BaCu2Sb2 (P4/nmm), neutral Sb vacancy (4-fold site), 30-atom cell / HSE06 / density of states within about 0.4 eV of the Fermi level: 0.244 states/eV per atom
tetragonal CdHgC4N4S4 (I-4), substitutional phosphorus on the sulfur site (P_S), 12.5% P-doped / PBEsol (remark: doubtful: it relaxed to a cell whose proportions differ from the given one's by over 8%) / net spin moment of the cell: 1 μB / largest spin moment on one atom: 0.213 μB
chalcopyrite copper indium disulfide, substitutional carbon on the sulfur site (C_S), on 1 of 16 sublattice sites / r2SCAN / lattice constant a: 5.490 Å / lattice constant c: 10.99 Å / mean distance from the doped site to its 4 nearest neighbours: 2.036 Å / change in volume per atom: -2.461 %
Zr2Nb3Fe (R-3m) / HSE06 / computed band gap: 0.00 eV
Ga2PAs, (110)-oriented film, ~10 Å thick, outermost As replaced by Sb / HSE06 / computed smallest direct gap: 1.192 eV
rhombohedral cadmium zinc sulfide CdZn2S3 (R3m) / HSE06 / formation energy: -0.88 eV per atom
monoclinic calcium phosphide Ca5P8 (C2/m), substitutional potassium on the calcium site (K_Ca) (site 1 of 3), on 1 of 10 sublattice sites / r2SCAN / computed widest gap near the Fermi level: 1.440 eV / computed gap between filled and empty levels: 0.000 eV
A15 Mo3Ge (Pm-3n), substitutional hafnium on the molybdenum site (Hf_Mo), on 1 of 24 sublattice sites / PET-OMat-S (machine-learned potential) / substitution energy: -0.20 eV
tetragonal magnesium lanthanum copper silicide MgLa2Cu4Si3 (P-4m2) / PBEsol / density of states within about 0.4 eV of the Fermi level: 0.440 states/eV per atom
orthorhombic disilver trioxide (Fdd2) / HSE06 / lattice constant a: 10.44 Å / lattice constant b: 12.74 Å / lattice constant c: 3.818 Å [experiment: a = 10.49, b = 12.869, c = 3.664 Å (diffraction, on the paper's own axes)]
orthorhombic intermetallic Fe5CoPd4 (Pmmm) / EAM (force field) / shear modulus (Hill average): 49.92 GPa / Young's modulus (Hill average): 136.3 GPa / highest zone-centre vibration of the computed cell: 250.1 cm⁻¹ / Poisson's ratio (Hill average): 0.365 / longitudinal speed of sound in a polycrystal: 4.908 km/s / transverse speed of sound in a polycrystal: 2.264 km/s
orthorhombic SnSi3C (Imm2) / r2SCAN+SOC / density of states within about 0.2 eV of the Fermi level: 0.058 states/eV per atom
orthorhombic yttrium scandium antimonide YScSb2 (Pmmn) / r2SCAN+rVV10 / formation energy: -1.27 eV per atom
triclinic titanium aluminum niobium carbide TiAlNb2C4 (P-1), neutral aluminum on the niobium site (Al_Nb), calculated in a cell of 32 atoms / LDA (VWN) / density of states within about 0.4 eV of the Fermi level: 0.217 states/eV per atom
trigonal Ca2H3Br (P-3m1), neutral calcium vacancy defect (Vac_Ca), vs. pure elements, 54 atoms/cell / HSE06 (remark: doubtful: the cell, or its vacuum, may be too small for this result) / formation energy: 3.33 eV
tetragonal Zn2SnGeAs4 (I-4), (100) surface, film thickness 5.7 Å / r2SCAN+D3(BJ) / computed band gap: 0.22 eV